Computed values

formula  symmetry  system  measured  method  average volume per atom [Å^3/atom]
MgPb4SSe4  R3m  -  -  PBEsol0  34
WAlO4  Cmmm  +2% biaxial strain in the (001) plane  unstrained WAlO4 (C2/m): volume 9.78 Å³/atom (diffraction)  PET-OMAD-S (machine-learned potential)  10
Sc2B3C  Imm2  -  -  PET-OMAD-S (machine-learned potential)  9
LaOBr  P4/nmm  -  volume 21.31 Å³/atom (diffraction)  DFT-PBEsol  21
Pd7Hg  Fm-3m  -  -  DFT-r2SCAN  16
Ag2BiAsO6  C2  +1.2% uniaxial strain along [100]  -  DFT-r2SCAN  14
ZrRuAuZn  I-4m2  -  -  DFT-r2SCAN  16
ordered Ga0.875Al0.125S  P3m1  uniaxially strained by +1% along [11-20]  -  PET-MAD-S 1.6+D3(BJ) (machine-learned potential)  22